DFT results

compound & space group & functional & result & experiment \\
\hline
wurtzite BAs & P63mc & DFT (r2SCAN) & theoretical E$_{g}$^dir 2.43 eV & BAs (zinc blende, F-43m): smallest direct gap = 4.12 eV (300 K, spectroscopic ellipsometry) \\
BaTaO$_{2}$N (barium tantalum oxynitride) & P3$_{1}$ & hybrid DFT (HSE06) & theoretical E$_{g}$^dir 2.72 eV; theoretical band gap with SOC 2.50 eV & BaTaO2N (perovskite, Pm-3m): optical gap = 1.9 eV (powder, 298 K, diffuse reflectance onset) \\
AgBiSn3Te5 & R3m & hybrid DFT (HSE06) & theoretical E$_{g}$^dir 0.42 eV & - \\
CsMgCl$_{3}$ (cesium magnesium chloride) & P6$_{3}$/mmc & hybrid DFT (HSE06) & theoretical E$_{g}$^dir 6.80 eV & band gap = 8.5 eV \\
ThTeSeI$_{2}$ & C2/m & hybrid DFT (HSE06) & theoretical E$_{g}$^dir 2.07 eV & - \\
Na3(SeO3)F & R3m & DFT (r2SCAN) & theoretical E$_{g}$^dir 4.63 eV & - \\
CsI$_{2}$Br (cesium bromodiiodide) & R3m & hybrid DFT (HSE06) & theoretical E$_{g}$^dir 2.91 eV & - \\
wurtzite beryllium oxide & - & hybrid DFT (HSE06) & theoretical E$_{g}$^dir 9.58 eV & band gap = 10.4 eV \\
elpasolite Na$_{2}$LiAlH$_{6}$ & - & hybrid DFT (HSE06) & theoretical E$_{g}$^dir 3.90 eV & - \\
Cs2PdSb2 & Cmcm & hybrid DFT (HSE06) & theoretical E$_{g}$^dir 1.48 eV & - \\
Hg$_{3}$(SO$_{4}$)S$_{2}$ & R3m & hybrid DFT (HSE06) & theoretical E$_{g}$^dir 3.90 eV & - \\
Ba$_{2}$PdPtH$_{6}$ & I4/mmm & hybrid DFT (HSE06) & theoretical E$_{g}$^dir 1.20 eV; ρ 7.01 g/cm3 & - \\
SnF2 & Fm-3m & hybrid DFT (HSE06) & theoretical E$_{g}$^dir 4.51 eV & - \\
RbTeO$_{2}$F & Cm & hybrid DFT (HSE06) & theoretical E$_{g}$^dir 3.79 eV & - \\
ZnBeTe2 & I-42d & hybrid DFT (HSE06) & theoretical E$_{g}$^dir 2.83 eV & - \\
α-bismuth monobromide & - & hybrid DFT (HSE06) & theoretical E$_{g}$^dir 1.01 eV & band gap = 0.26 eV (4.2 K, scanning tunnelling spectroscopy away from step edges) \\